Mg3GaC (Pm-3m) by DFT-PBEsol (remark: without LO-TO splitting) → highest-frequency Γ mode without LO–TO splitting 566 cm-1
TiSnSe4, two-dimensional structure, biaxial in-plane strain ε = +1.5% by PET-OMat-S (machine-learned potential) (remark: without LO-TO splitting) → highest-frequency Γ mode without LO–TO splitting 259 cm-1
ordered Cd0.5Hg0.5Se0.5Te0.5 (R3m), +1% equibiaxial strain in (0001) by Stillinger-Weber (force field) (remark: without LO-TO splitting) → highest-frequency Γ mode without LO–TO splitting 238 cm-1
YSc2N3 (P21/m) by PET-OMat-S (machine-learned potential) (remark: without LO-TO splitting) → highest-frequency Γ mode without LO–TO splitting 611 cm-1
AlBN2 (Pmmn), under 4 GPa by rev-vdW-DF2 (remark: without LO-TO splitting) → highest-frequency Γ mode without LO–TO splitting 1225 cm-1
ordered Hg0.25Zn0.75S0.75Se0.25 (P3m1) by Stillinger-Weber (force field) (remark: without LO-TO splitting) → highest-frequency Γ mode without LO–TO splitting 454 cm-1
WC-type molybdenum phosphide, (10-10) biaxial strain, ε∥ = +2%, ε⊥ = 0 by SevenNet-l3i5 (machine-learned potential) (remark: without LO-TO splitting) → highest-frequency Γ mode without LO–TO splitting 352 cm-1; vs measured: unstrained MoP (P-6m2): highest zone-centre phonon 409 cm⁻¹ (single crystal, Raman at room temperature)
Sc2AlN3 (I4/mmm), +3% strain along [110], no Poisson relaxation by DFT-PBE (remark: without LO-TO splitting) → highest-frequency Γ mode without LO–TO splitting 693 cm-1